DFT results

compound & symmetry & method & result & experiment \\
\hline
CrN & Immm & r2SCAN shifted to the HSE06 gap & zero-frequency electronic refractive index 3.62; electronic dielectric constant 13.1; 589 nm refractive index 4.79; direct optical absorption onset E_onset at 1 μm⁻¹ 1.91 eV; calculated onset energy in excess of the band gap Eg 0.44 eV; direct optical absorption onset E_onset at 10 μm⁻¹ 2.11 eV & CrN (Fm-3m): refractive index = 1.6 (film, at 248 nm), electronic permittivity = 15 (film, 300 K, far-infrared ellipsometry) \\
C7H18Br2N4OPdS & P-1 & r2SCAN+rVV10 shifted to the HSE06 gap & zero-frequency electronic refractive index 1.80; electronic dielectric constant 3.24; 589 nm refractive index 1.84; birefringence in the long-wavelength limit 0.242; birefringence Δn at 589 nm 0.276; reciprocal dispersive power 26 & - \\
C7H2NBr2Cl & P21/m & r2SCAN+rVV10 shifted to the HSE06 gap & zero-frequency electronic refractive index 1.90; electronic dielectric constant 3.62; 589 nm refractive index 1.97; birefringence in the long-wavelength limit 0.570; birefringence Δn at 589 nm 0.652; reciprocal dispersive power 18 & - \\
CaTh(BO3)2 & R-3 & r2SCAN shifted to the HSE06 gap & zero-frequency electronic refractive index 1.73; electronic dielectric constant 3.00; 589 nm refractive index 1.75; birefringence in the long-wavelength limit 0.062; birefringence Δn at 589 nm 0.065; reciprocal dispersive power 62 & - \\
Ca2YRuO6 & Pc & r2SCAN shifted to the HSE06 gap & zero-frequency electronic refractive index 2.18; electronic dielectric constant 4.75; 589 nm refractive index 2.29; birefringence in the long-wavelength limit 0.060; birefringence Δn at 589 nm 0.080; reciprocal dispersive power 11 & - \\
Sn2GeF8 & C2/m & r2SCAN+rVV10 shifted to the HSE06 gap & zero-frequency electronic refractive index 1.67; electronic dielectric constant 2.79; 589 nm refractive index 1.70; birefringence in the long-wavelength limit 0.058; birefringence Δn at 589 nm 0.072; reciprocal dispersive power 27 & - \\
Sr2CaTeO6 & R-3 & r2SCAN shifted to the HSE06 gap & zero-frequency electronic refractive index 1.82; electronic dielectric constant 3.32; 589 nm refractive index 1.85; birefringence in the long-wavelength limit 0.016; birefringence Δn at 589 nm 0.017; reciprocal dispersive power 51 & - \\
Tutton salt Tl2Zn(SO4)2·6H2O & - & r2SCAN shifted to the HSE06 gap & zero-frequency electronic refractive index 1.64; electronic dielectric constant 2.69; 589 nm refractive index 1.66; birefringence in the long-wavelength limit 0.012; birefringence Δn at 589 nm 0.013; reciprocal dispersive power 48 & refractive index = 1.6168 (at 589 nm, greatest principal value), size of the birefringence = 0.0237 (monoclinic Tutton's salt, single crystal, at 589 nm) \\
CrNbO4 & I41md & r2SCAN+U shifted to the HSE06 gap & zero-frequency electronic refractive index 2.31; electronic dielectric constant 5.35; 589 nm refractive index 2.40; birefringence in the long-wavelength limit 0.104; birefringence Δn at 589 nm 0.106; reciprocal dispersive power 20 & - \\
CoU2F10·8H2O & P21/c & r2SCAN+U+rVV10 shifted to the HSE06 gap & zero-frequency electronic refractive index 1.53; electronic dielectric constant 2.33; 589 nm refractive index 1.54; birefringence in the long-wavelength limit 0.014; birefringence Δn at 589 nm 0.015; reciprocal dispersive power 66 & - \\
C19H11BrN2O3 & P-1 & r2SCAN+rVV10 shifted to the HSE06 gap & zero-frequency electronic refractive index 1.82; electronic dielectric constant 3.32; 589 nm refractive index 1.89; birefringence in the long-wavelength limit 0.407; birefringence Δn at 589 nm 0.490; reciprocal dispersive power 14 & - \\
Ba2PbPuO6 & Fm-3m & r2SCAN shifted to the HSE06 gap & zero-frequency electronic refractive index 2.04; electronic dielectric constant 4.18; 589 nm refractive index 2.10; reciprocal dispersive power 21; direct optical absorption onset E_onset at 1 μm⁻¹ 2.96 eV; calculated onset energy in excess of the band gap Eg 0.17 eV & - \\
BOS & P1 & r2SCAN+rVV10 shifted to the HSE06 gap & zero-frequency electronic refractive index 2.04; electronic dielectric constant 4.17; 589 nm refractive index 2.13; birefringence in the long-wavelength limit 0.717; birefringence Δn at 589 nm 0.858; direct optical absorption onset E_onset at 1 μm⁻¹ 3.29 eV & - \\
C14H11FN2O3 & Cc & r2SCAN+rVV10 shifted to the HSE06 gap & zero-frequency electronic refractive index 2.01; electronic dielectric constant 4.04; 589 nm refractive index 2.33; birefringence in the long-wavelength limit 0.929; birefringence Δn at 589 nm 1.524; direct optical absorption onset E_onset at 1 μm⁻¹ 2.56 eV & - \\
RDP (RbH2PO4) & I-42d & r2SCAN shifted to the HSE06 gap & zero-frequency electronic refractive index 1.52; electronic dielectric constant 2.32; 589 nm refractive index 1.53; birefringence in the long-wavelength limit 0.041; birefringence Δn at 589 nm 0.041; reciprocal dispersive power 86 & refractive index = 1.47 (single crystal, at 694 nm, along c, 293 K) \\
CsAt & Pm-3m & r2SCAN+rVV10 shifted to the HSE06 gap & zero-frequency electronic refractive index 1.93; electronic dielectric constant 3.72; 589 nm refractive index 2.00; reciprocal dispersive power 20; direct optical absorption onset E_onset at 1 μm⁻¹ 4.01 eV; calculated onset energy in excess of the band gap Eg 0.16 eV & - \\